V4Pd5 (I4/mmm), (001) surface, 3.7 Å film | HISS (remark: doubtful: it includes the strain energy of another functional's geometry) | γ_surf: 1.61 J m⁻²
NaCl-type InAs(110), t_film = 16.0 Å | v2-sregTM | computed bandgap energy: 0.00 eV [measured: bulk InAs (F-43m): band gap 0.36 eV]
B20 PtAl (P213), Ru substituting for Pt, 1 in 16 | HSE06 (remark: doubtful: it includes the strain energy of another functional's geometry) | substitution energy E_sub: 1.52 eV
ZnSe (R3m) | HSEsol | computed bandgap energy: 2.32 eV [measured: ZnSe (zincblende, F-43m): band gap 2.7 eV (298 K)]
NiB4O7 (Cmcm) | PBEsol | cell parameter a: 10.85 Å | unit-cell parameter b: 6.313 Å | c: 5.176 Å
MgNi₄Ga₃ (R-3m), indium atom occupying a gallium lattice site (8-fold site), 1 in every 12 substituted | optPBE-vdW | substitution energy E_sub: 0.84 eV
InAl2Sb3 (Pm), neutral Al vacancy (site 3 of 4), 24-atom cell, from the pure elements | PET-OMat-S+D3(BJ) (machine-learned potential) | formation enthalpy: 2.08 eV
Zr₂AuAg (P4/mmm) | r²SCAN | cell parameter a: 3.084 Å | c: 8.266 Å | ρ_calc: 10.29 g/cc | nearest-neighbor distance averaged over all atoms: 2.991 Å | minimum interatomic distance: 2.977 Å
Ta2Te3, neutral Te vacancy (site 3 of 3) in a sheet, 30-atom cell, Ta-rich | MACE-MPA-0 (machine-learned potential) | formation enthalpy: 1.91 eV
CoNi₄Cu₃ (P3m1) | SOGGA (remark: doubtful: it includes the strain energy of another functional's geometry) | enthalpy of formation: 0.04 eV atom⁻¹
Sc₂ZrO (Cmmm), neutral vacant oxygen site, 36 atoms/cell | PBEsol | density of states within about 0.4 eV of the Fermi energy: 0.928 states/eV per atom
ZnCrNiO₄ (Imma), fluorine atom occupying an oxygen lattice site (next to 1 Cr, 2 Ni and 1 Zn), 1 in every 16 substituted | PBEsol | substitution energy E_sub: -0.51 eV
Nb₅B₂As (Fmmm) | rev-vdW-DF2 | density of states within about 0.4 eV of the Fermi energy: 0.321 states/eV per atom
W₂MoVSe₈ (Pmm2), neutral vacant tungsten site (site 2 of 2), 24-atom simulation cell, with respect to the elemental phases | rVV10 | formation enthalpy: 4.03 eV
Ca₂La₂InSnGe₄ (P2/m) | PBEsol | average volume per atom: 24.5 A^3/atom
Ca₃Ru₄Ge₄ (I-43m) | AM05 | density of states within about 0.4 eV of the Fermi energy: 0.543 states/eV per atom
hexagonal Sb2Te (P-3m1), Cd substituting for Sb (site 3 of 3), 1 in 24 | PET-OMat-S (machine-learned potential) (remark: doubtful: it includes the strain energy of another functional's geometry) | substitution energy E_sub: 0.59 eV
NbNi(110) (P4/mmm), t_film = 13.4 Å | r²SCAN | density of states within about 0.2 eV of the Fermi energy: 0.960 states/eV per atom
Sb₂STe₂ (P2/m), two-dimensional (2D) nanosheet, 1-layer | LDA | E_vac − E_VBM: 5.42 eV
Mo₂Se₃Te (Imm2) | r2SCAN+rVV10 | enthalpy of formation: -0.62 eV atom⁻¹
Sc₂Pt₂Ga, (100)-oriented slab, film thickness ~8 Å, plane indexed on the ordered lattice | PBEsol | electron work function: 4.25 eV
Al4SnSiTe2 (I-4) | r²SCAN | computed bandgap energy: 1.26 eV
Sn3Ge2 (F222), Al substituting for Sn (site 2 of 3), 1 in 18 | r2SCAN+SOC (remark: doubtful: it includes the strain energy of another functional's geometry) | substitution energy E_sub: 0.04 eV
FrCoF₃ (P6₃/mmc) | r2SCAN+rVV10 | largest single-site spin moment (m_max): 2.669 μB